Simulation summary

We ran evGW0 from r2SCAN on tetragonal GeO2 and found that its E_g^dir (evGW₀) is 4.69 eV. In the lab, it shows a band gap of 4.68 eV (rutile, 10 K, optical absorption).